Task: estimate the DFT (PBEsol) result for inverse perovskite LiSrH3 (remark: without LO-TO splitting).
Answer: top optical phonon 1092 cm⁻¹

Task: estimate the Stillinger-Weber (force field) result for HgZn4S3Se2 [R3m] (remark: without LO-TO splitting).
Answer: top optical phonon 456 cm⁻¹

Q: What does MACE-MPA-0 (machine-learned potential) give for rutile MoO2 (remark: without LO-TO splitting)?
A: The top optical phonon is 602 cm⁻¹.
In the lab, MoO2 (monoclinic, P21/c) shows a highest zone-centre phonon of 740 cm⁻¹ (film, Raman spectroscopy).

Q: What does DFT (PBE) give for CdZn7S8 [P3m1] ([0001]–[1-100] shear strain: +5.4%) (remark: without LO-TO splitting)?
A: The top optical phonon is 329 cm⁻¹.

Task: estimate the DFT (PBE) result for Pb3ZrTi2O9 [Cmm2] (under an applied pressure of 7.5 GPa) (remark: without LO-TO splitting).
Answer: top optical phonon 784 cm⁻¹

Task: estimate the rVV10 result for WMoTe4 [P-6m2] (remark: without LO-TO splitting).
Answer: top optical phonon 271 cm⁻¹

Q: What does SevenNet-l3i5 (machine-learned potential) give for PbGeSSe [P4/mmm] (remark: without LO-TO splitting)?
A: The top optical phonon is 157 cm⁻¹.

Task: estimate the DFT (PBE) result for Tl2InGaSe4 [I-42m] (+3% [001] uniaxial strain) (remark: without LO-TO splitting).
Answer: top optical phonon 232 cm⁻¹

Q: What does DFT-LDA give for Ti2Ni2GeSi3 [Pm] (remark: without LO-TO splitting)?
A: The top optical phonon is 397 cm⁻¹.

Task: estimate the AM05 result for CsCl-type SiRu [Pm-3m] (+1.6% biaxial strain in the (001) plane) (remark: without LO-TO splitting).
Answer: top optical phonon 229 cm⁻¹

Task: estimate the PET-OMat-S (machine-learned potential) result for B20 FeSi (remark: without LO-TO splitting).
Answer: top optical phonon 467 cm⁻¹
In the lab, FeSi (P213) shows a highest zone-centre phonon of 436 cm⁻¹ (cubic B20, Raman scattering).

Q: What does DFT (PBEsol) give for Co2PBr [P-6m2] (-1.5% biaxial strain in the (0001) plane) (remark: without LO-TO splitting)?
A: The top optical phonon is 439 cm⁻¹.

Q: What does GFN1-xTB (tight binding) give for Ga3AlAs4 [I-42m] (remark: without LO-TO splitting)?
A: The top optical phonon is 323 cm⁻¹.

Q: What does DFT (PBE) give for HfZr [P-6m2] (remark: without LO-TO splitting)?
A: The top optical phonon is 125 cm⁻¹.

Q: What does DFT (PBEsol) give for VMn2Tl [Fm-3m] (remark: doubtful; without LO-TO splitting)?
A: The top optical phonon is 220 cm⁻¹.

Q: What does Stillinger-Weber (force field) give for Hg2SSe [P3m1] (remark: without LO-TO splitting)?
A: The top optical phonon is 341 cm⁻¹.

Task: estimate the MACE-MPA-0+D3(BJ) (machine-learned potential) result for Pb3SnTi2O9 [Cmmm] (remark: without LO-TO splitting).
Answer: top optical phonon 791 cm⁻¹

Q: What does r2SCAN meta-GGA give for AgIn [P-6m2] (remark: without LO-TO splitting)?
A: The top optical phonon is 149 cm⁻¹.

Q: What does PET-OMat-S (machine-learned potential) give for Os [P63/mmc] (+2.25% isotropic strain within the (0001) plane) (remark: without LO-TO splitting)?
A: The top optical phonon is 203 cm⁻¹.

Q: What does DFT (PBEsol) give for PbGe3Se8 [Cmmm] (remark: without LO-TO splitting)?
A: The top optical phonon is 195 cm⁻¹.

Task: estimate the DFT (PBEsol) result for a sheet of GeAsSe (biaxially strained in plane by +2%) (remark: without LO-TO splitting).
Answer: top optical phonon 317 cm⁻¹

Q: What does MACE-MPA-0 (machine-learned potential) give for Hf2V2N3 [R3m] (remark: without LO-TO splitting)?
A: The top optical phonon is 513 cm⁻¹.

Task: estimate the DFT (PBEsol) result for CdAs2 [I4122] (+1% biaxial strain in the (001) plane) (remark: without LO-TO splitting).
Answer: top optical phonon 252 cm⁻¹

Task: estimate the DFT (PBEsol) result for HgCdO2 [R3m] (on the lattice of HgZnO2) (remark: without LO-TO splitting).
Answer: top optical phonon 647 cm⁻¹